DFT results

When a sheet of Ti2Se3S3 (on the lattice of Hf2Se3S3) is calculated with PBE+SOC (remark: doubtful), the ionization energy is 5.36 eV.
Experimentally, Sb2Se3 (Pnma) has a bulk modulus of 32.7 GPa (powder, pressure-volume equation of state). When rhombohedral Sb2Se3 (R-3m) is calculated with PET-OMat-S+D3(BJ) (machine-learned potential), the bulk elastic modulus is 40 GPa.
We ran PBE+D3 on alpha-sodium metaaluminate (R-3m, #166) (under uniaxial strain of +1% in the [1-100] direction, other dimensions fixed) and found that its electron effective mass is 0.39 m0.
When CuAl3 (Pm-3m, #221) is calculated with MACE-MPA-0 (machine-learned potential), the formation energy is -0.03 eV atom⁻¹.
We ran DFT (PBEsol) on PbHgSeTe (R3m) and found that its lowest q = 0 optical phonon frequency ν_opt (minus sign if imaginary) is 53.06 cm-1.
When B6N5P (R3, #146) is calculated with GFN1-xTB (tight binding), the polycrystalline transverse sound velocity is 9.051 km s⁻¹ and the Debye temperature Θ_D from the average sound velocity is 1559 K.
When a nanosheet of HfSSe (+0.5% in-plane biaxial strain) is calculated with HSE06@PBE, the calculated minimum vertical band gap is 2.593 eV.
When CaPbPBr (Pmm2) is calculated with AM05, the formation energy is -0.75 eV atom⁻¹.
When CaSiO3 (Pm-3m) (on the lattice of PbSiO3) is calculated with DFT (PBE), the ⟨d_NN⟩ is 2.029 angstrom and the mean bond length between the Ca site and its 12 nearest neighbours is 2.650 angstrom.
When ordered NiGe0.5Si0.5 (Cm, #8) is calculated with DFT-LDA, the formation energy is -0.49 eV atom⁻¹.
We ran PBE+U on BaV2Sb2O7 (R32) and found that its magnetic moment is 0.00 μB per atom.
When Al4P2AsSb (P-42m, #111) is calculated with DFT-LDA, the Debye temperature Θ_D from the average sound velocity is 414.8 K.
When LaZn5 (P6/mmm) is measured, a = 5.43, c = 4.23 Å (Zn5Ca type). When LaZn5 (P6/mmm, #191) is calculated with DFT (PBEsol), the cell parameter a is 5.353 angstrom, the unit-cell parameter c is 4.195 angstrom, the ρ is 7.429 g/cm³, the ⟨d_NN⟩ is 2.686 angstrom, the minimum distance from Zn to its nearest neighbors is 2.605 angstrom and the distance from Zn to its farthest first-shell neighbor is 2.677 angstrom.
When Pb2WTeO8 (I-4) (on the lattice of Ba2WTeO8) is calculated with DFT (PBEsol), the hole effective mass (harmonic mean over directions) is 1.716 m0.
When MgCd2Se3 (P21) (+1% uniaxial strain along [010], other dimensions held) is calculated with vdW-DF, the hole effective mass (harmonic mean over directions) is 0.371 m0.
When GeSi5 (C2/m) (+2.4% biaxial strain in the (100) plane) is calculated with PET-OMat-S (machine-learned potential), the strain energy per atom is 11.75 meV per atom and the average in-plane stress (tensile positive) is 3.701 GPa.
When V3NbC4 (Cmmm, #65) is calculated with r2SCAN meta-GGA, the atomic volume is 9.6 Å^3/atom.
As measured, unstrained Ni0.75Pd0.25 (alloy, Fm-3m) has a saturation moment per atom of 0.59 μB. When PdNi3 (C2/m, #12) (under uniaxial strain of +2.4% in the [001] direction) is calculated with revPBE, the magnetic moment is 0.60 μB per atom.
When ordered PbSe0.125Te0.875 (C2/m, #12) is calculated with PET-MAD-S 1.6 (machine-learned potential), the atomic volume is 34.4 Å^3/atom.
We ran PET-MAD-S 1.6 (machine-learned potential) on BaLiTeF (P4/nmm) (-0.8% biaxial strain in the (110) plane) and found that its atomic volume is 24.5 Å^3/atom.
When InGa2Al3P6 (P31m, #157) is calculated with PET-MAD-S 1.6 (machine-learned potential), the G_VRH is 44.97 GPa, the Hill-averaged Young's modulus is 113.2 GPa, the C11 is 143.8 GPa, the C12 is 53.21 GPa, the C13 is 35.10 GPa and the C33 is 167.8 GPa.
We ran DFT (PBEsol) on PdPt3Se3Te (Pm, #6) (remark: without LO-TO splitting) and found that its ω_max(Γ) is 267 cm-1.
We ran DFT (PBE) on CaAgGaSb2 (P3m1) (+1% biaxial strain in the (10-10) plane) and found that its density of states within about 0.2 eV of the Fermi energy is 0.275 states/eV per atom.
We ran DFT (PBE) on VTiSi2 (Pmmm, #47) and found that its formation energy is -0.42 eV atom⁻¹.